## ordered Al0.8Ga0.2P (space group I-4), lattice fixed to that of Al4GaAs5
GGA-PBEsol results
Debye characteristic temperature from elastic data: 491.6 K

## ScRh2Ga4 (space group R-3m)
MACE-MPA-0 (machine-learned potential) results
c44: 25.39 GPa
ν (Hill average): 0.366
longitudinal wave velocity of the polycrystalline aggregate: 4.475 km/s
transverse acoustic velocity vT in polycrystalline form: 2.058 km/s
Debye characteristic temperature from elastic data: 271.4 K

## SnCuNi2 (space group Pmmn)
mBEEF results
D(E) averaged from about 0.2 eV below to about 0.2 eV above EF: 0.495 states/eV per atom

## Cu2SrS4 (space group I41/a)
MACE-MPA-0 (machine-learned potential) results
c44: 15.38 GPa
ν (Hill average): 0.373
longitudinal wave velocity of the polycrystalline aggregate: 4.591 km/s
transverse acoustic velocity vT in polycrystalline form: 2.068 km/s
Debye characteristic temperature from elastic data: 248.9 K

## CuPtO3 (space group Cmmm)
r²SCAN results
cell length a: 7.000 Å
unit-cell parameter b: 9.894 Å
cell parameter along the c axis: 3.136 Å
mass per unit volume: 9.378 g/cm^3
mean nearest-neighbour distance: 1.960 Å

## Fe2YLaCSi2 (space group Cm), +1.2% [010] uniaxial strain
r²SCAN results
largest C–ligand distance in the first coordination shell: 1.783 Å
strain averaged over the two transverse directions: -0.440 %

## AgNCO (space group Pm)
optB88-vdW results
computed direct band gap: 1.718 eV

## Ga2AlB2As5 (space group Cm), -0.5% biaxial strain in the (010) plane
AK13 results
remark: doubtful
conduction-band effective mass: 0.40 m0

## C30H18 (space group C2/c), P = 2 GPa
r2SCAN+D3(BJ) results
volume per atom: 9.0 Å^3/atom
expt.: C30H18 (C2/c) at ambient pressure: volume 10.65 Å³/atom (296 K, diffraction)

## ZrYSbO6 (space group P312)
GGA-PBEsol results
remark: doubtful
direction-averaged hole mass mh (harmonic mean): 2.636 m0

## In8CoZr2 (space group P4/mmm)
r²SCAN results
volume per atom: 21.4 Å^3/atom

## NaPbLaBr6 (space group P3)
AM05 results
volume per atom: 28.9 Å^3/atom